Q: What does HSE06@PBE give for the (100) surface of orthorhombic MgSiN2 in Pna21 (10.6 Å film)?
A: The computed direct gap Eg,dir is 3.518 eV.
Experimentally, MgSiN2 (Pna21) has a smallest direct gap of 6.35 eV (film, optical transmittance).

Q: What does PBE0 give for monoclinic NaScZn₄N₄ in No. 10?
A: The computed direct gap Eg,dir is 2.768 eV.

Q: What does PBE0@PBE give for the (112̄0) surface plane of trigonal MgZn₃S₂Se₂ in No. 156 (10.0 Å film)?
A: The computed direct gap Eg,dir is 3.878 eV.

Task: estimate the revTPSS result for the (110) surface plane of tetragonal silver indium sulfide (8.2 Å film).
Answer: computed direct gap Eg,dir 1.357 eV
In experiments on bulk AgInS2 (chalcopyrite, I-42d), the band gap is 1.87 eV (direct).

Task: estimate the PBE+D3(BJ) result for the (100) surface plane of rutile germanium dioxide in No. 136 (11.1 Å film).
Answer: computed direct gap Eg,dir 1.931 eV
When bulk GeO2 (rutile, P42/mnm) is measured, the band gap is 4.68 eV.

Q: What does rVV10 give for an isolated sheet of CdI2-type magnesium iodide in No. 164 (3 layers)?
A: The computed direct gap Eg,dir is 3.554 eV.

Q: What does GGA-PBEsol give for an isolated sheet of 2H-tin disulfide in No. 164 (4 layers)?
A: The computed direct gap Eg,dir is 1.604 eV.
As measured, bulk SnS2 (P-3m1) has a smallest direct gap of 2.88 eV (optical measurement).

Task: estimate the GGA-PBEsol result for the (010) surface plane of orthorhombic GaAl₂P₃ in No. 44 (11.6 Å film).
Answer: computed direct gap Eg,dir 1.686 eV

Q: What does GGA-PBE give for the (11-20) surface of Al2BAs3 in P3m1 (7.7 Å film)?
A: The computed direct gap Eg,dir is 0.941 eV.

Task: estimate the HSE06@PBE result for the (010) surface plane of monoclinic Ga₂AsP in No. 8 (11.7 Å film).
Answer: computed direct gap Eg,dir 2.254 eV
In experiments on GaP0.5As0.5 (alloy, F-43m), the smallest direct gap is 2.04 eV (polycrystal, 1e+17 carriers per cm³, 300 K, electroreflectance).

Task: estimate the HSE06@PBE result for orthorhombic GaAl₄P₃As₂ in No. 44.
Answer: computed direct gap Eg,dir 2.142 eV

Task: estimate the r2SCAN+rVV10 result for an isolated sheet of monoclinic HfPtS₄ in No. 10 (3 layers) (remark: doubtful: the cells may differ in a second way, such as a distortion that only some of them made, so their differences needn't come from the stated change).
Answer: computed direct gap Eg,dir 1.279 eV

Q: What does GGA-PBE give for the (112̄0) surface plane of rhombohedral HgSnN₂ in No. 160 (7.1 Å film)?
A: The computed direct gap Eg,dir is 0.515 eV.

Task: estimate the HSE06@PBE result for the (001) surface plane of Ruddlesden-Popper barium orthoplumbate in No. 139 (6.6 Å film).
Answer: computed direct gap Eg,dir 3.274 eV

Q: What does GGA-PBE give for trigonal Ca₂Zn₂S₃Se in No. 156?
A: The computed direct gap Eg,dir is 1.578 eV.

Q: What does SCAN give for a (110) film of SrS (about 8 Å thick, with Ba for the outermost Sr)?
A: The computed direct gap Eg,dir is 2.580 eV.

Q: What does r2SCAN+rVV10 give for monoclinic HfSnO₄ in No. 12?
A: The computed direct gap Eg,dir is 3.368 eV.

Q: What does DFT-LDA give for a sheet of 2H-WTe2 in P63/mmc (1 layer)?
A: The computed direct gap Eg,dir is 1.120 eV.

Task: estimate the HSE06@PBE result for Sb2SSeTe in R3m.
Answer: computed direct gap Eg,dir 0.841 eV

Task: estimate the r²SCAN result for the (100) surface plane of tetragonal InGa₄As₅ in No. 82 (4.6 Å film).
Answer: computed direct gap Eg,dir 0.695 eV
Measurements on Ga0.8In0.2As (alloy, F-43m) find a band gap of 1.13 eV (film, 300 K, direct; epitaxial single crystal on (100) GaAs, n = 1e17-1e18 cm-3, electroreflectance).

Task: estimate the HSE06@PBE result for rhombohedral Zn₂STe in No. 160.
Answer: computed direct gap Eg,dir 1.136 eV

Task: estimate the r²SCAN result for AlTaN2O in Cc.
Answer: computed direct gap Eg,dir 3.511 eV

Q: What does DFT-LDA give for an isolated sheet of monoclinic SnGeBi₄Te₈ in No. 12 (2 layers)?
A: The computed direct gap Eg,dir is 0.560 eV.

Task: estimate the HSEsol result for the (112̄0) surface plane of trigonal Hg₂SSe in No. 156 (6.4 Å film).
Answer: computed direct gap Eg,dir 1.986 eV

Task: estimate the r²SCAN result for the (0001) surface of trigonal Te in P3121 (17.9 Å film).
Answer: computed direct gap Eg,dir 0.372 eV
In the lab, bulk Te (P3121) shows a band gap of 0.33 eV.

Task: estimate the HSEsol result for trigonal MgZnSSe in No. 156.
Answer: computed direct gap Eg,dir 2.852 eV

Q: What does PW91 give for the (11-20) surface of ScInAlN3 in P3m1 (6.3 Å film)?
A: The computed direct gap Eg,dir is 0.174 eV.

Task: estimate the GGA-PBE result for the (100) surface plane of tetragonal Sr₂ZrTiO₆ in No. 87 (8.4 Å film).
Answer: computed direct gap Eg,dir 2.974 eV

Q: What does HSE give for zincblende SiGe?
A: The computed direct gap Eg,dir is 2.522 eV.

Q: What does B3LYP give for the (100) surface plane of orthorhombic TiGeO₄ in No. 65 (9.6 Å film)?
A: The computed direct gap Eg,dir is 3.006 eV.

Task: estimate the rVV10 result for the (110) surface plane of α-LiFeO2-type lithium indium oxide (9.2 Å film).
Answer: computed direct gap Eg,dir 1.533 eV

Q: What does HSEsol give for the (110) surface of AlN in Fm-3m (5.7 Å film)?
A: The computed direct gap Eg,dir is 1.940 eV.
In experiments on AlN (F-43m), the smallest direct gap is 5.93 eV (film, spectroscopic ellipsometry).